PBEsol gives Ba2Pd9Sb3 (C2/c) a shear modulus G of 31 GPa and an E of 84 GPa.
r²SCAN gives Li$_{3}$PdCu$_{3}$ (I4mm, no. 107) a ρ of 5.80 g cm⁻³, an energy relative to competing phases of 73 meV per atom, a cohesive energy (E$_{coh}$) of 3.02 eV/atom and an electronic density of states at the Fermi level N(E$_{F}$) of 0.28 per eV per atom.
r²SCAN predicts that GaGeO$_{3}$ (P-31m, no. 162) has a total magnetic moment per atom of 0.0 Bohr magnetons per atom.
r²SCAN predicts that Y$_{3}$Si$_{5}$ (Fdd2, no. 43) has a particle elongation (Gibbs–Wulff construction) of 1.01, an ECS flatness of 1.13, a percentage of total facet area from the dominant form in the equilibrium morphology of 30 %, a weighted surface energy of the Wulff shape of 1.07 J m-2, an E$_{form}$ (5 nm NP) of -0.548 eV/atom and a sphericity (Wulff construction) of 0.95.
r²SCAN+U gives the (11-1) surface of Ni$_{15}$RhSi$_{8}$O$_{32}$ (P-1, no. 2) (alternative termination) an E$_{surf}$ of 2.0 J m-2.
r²SCAN gives Sr3Ga2Si2 (Immm) a ρ of 4.04 g cm⁻³, an energy relative to competing phases of -14 meV per atom, a cohesive energy (E$_{coh}$) of 3.50 eV/atom and an electronic density of states at the Fermi level N(E$_{F}$) of 0.27 per eV per atom.
r²SCAN+U gives Gd$_{3}$CuO$_{6}$ (P-1, no. 2) a ρ of 7.84 g cm⁻³ and an energy relative to competing phases of 27 meV per atom.
r²SCAN predicts that Sc$_{3}$Ga (P6$_{3}$/mmc, no. 194) has an average formation energy E$_{f}$ for a vacancy set of 1.39 eV.
r²SCAN gives the (011) surface of Ca2InN (Cmcm) a work function Φ of 2.9 eV.
r²SCAN predicts that GeSiTe$_{3}$ (P-31m, no. 162) has a shear modulus G of 10 GPa and an E of 27 GPa.
r²SCAN gives the (010) surface of HfNbB$_{3}$ (Cmcm, no. 63) an E$_{surf}$ of 3.5 J m-2.
r²SCAN predicts that MgCuZn (Imma, no. 74) has a V/N of 15 A^3/atom.
r²SCAN gives the (011) surface of Ba$_{24}$Sr$_{11}$LuO$_{36}$ (Pmmm, no. 47) a work function Φ of 1.9 eV.
r²SCAN+rVV10 predicts that a neutral O vacancy in Pb3TiO5 (P21) has a vacancy-induced change in total magnetic moment of 0.00 μB.
r²SCAN gives Sc$_{3}$FeC$_{4}$ (Immm, no. 71) a V/N of 11 A^3/atom. As measured, Sc3FeC4 (Immm) has a volume of 11.16 Å³/atom (293 K, diffraction).
an optimally tuned hybrid (PBE-based, with a spin-orbit correction) gives CuMg$_{2}$InTe$_{4}$ (I-42m, no. 121) a computed optimally tuned hybrid-functional separation between the lowest direct gap and the fundamental gap of 0.00 eV.
r²SCAN+rVV10 gives the (110) surface of Na$_{2}$HgSiTe$_{4}$ (C2, no. 5) an E$_{surf}$ of 0.2 J m-2.
r²SCAN predicts that Ti$_{3}$VN$_{2}$ (Cmcm, no. 63) has a V/N of 12 A^3/atom.
r²SCAN predicts that GdNi$_{2}$Sn (Pmma, no. 51) has a formation energy per atom of -0.5 eV/atom.
r²SCAN predicts that Mn$_{3}$Ga$_{4}$ (P4/mmm, no. 123) has a formation energy per atom of -0.1 eV/atom.
r²SCAN+U gives zircon-type LuCrO$_{4}$ a shear modulus G of 55 GPa and an E of 148 GPa.
r²SCANh gives Tl$_{2}$Cu$_{2}$SnTe$_{4}$ (Fmm2, no. 42) a V/N of 29 A^3/atom.
r²SCAN gives Ba$_{3}$Bi$_{2}$O$_{6}$ (I4/mmm, no. 139) a computed band gap of 0.7 eV.
a fit to the RPA's screening (on r²SCAN's bands) gives Mg5Se4S (Immm) a screening parameter μ of 1.24 Å⁻¹.
r²SCAN gives Sr$_{3}$Ag$_{3}$Cd$_{2}$ (Cmcm, no. 63) a total magnetic moment per atom of 0.0 Bohr magnetons per atom.
a search for surface states (r²SCAN+rVV10) gives PrCd$_{3}$P$_{3}$ (P6$_{3}$/mmc, no. 194) (remark: 4f levels left out) a computed intrusion of empty surface bands into the bulk gap of 0.00 eV, a computed energy by which filled surface states extend into the bandgap of 0.09 eV and a computed total extent of surface states into the band gap of 0.09 eV.
r²SCAN gives Tc$_{2}$Si (I4/mmm, no. 139) a total magnetic moment per atom of 0.0 Bohr magnetons per atom.
r²SCAN gives the (100) surface of Mg$_{40}$Zn$_{7}$SnN$_{32}$ (Imm2, no. 44) (remark: may be polar) an E$_{surf}$ of 1.3 J m-2.
HSE06 gives double perovskite Ca$_{2}$NiWO$_{6}$ a computed band gap of 4.2 eV.
DD-RSH-CAM with spin-orbit coupling gives Ca$_{3}$Ga$_{2}$P$_{4}$ (C2/c, no. 15) a computed band gap of 1.8 eV.
r²SCANh predicts that Ag$_{7}$Cd$_{16}$Ga$_{9}$S$_{32}$ (Cm, no. 8) (nonmagnetic calculation) has a ρ of 4.64 g cm⁻³.
r²SCAN predicts that La$_{32}$GeN$_{31}$ (Pm-3m, no. 221) has a total magnetic moment per atom of 0.0 Bohr magnetons per atom.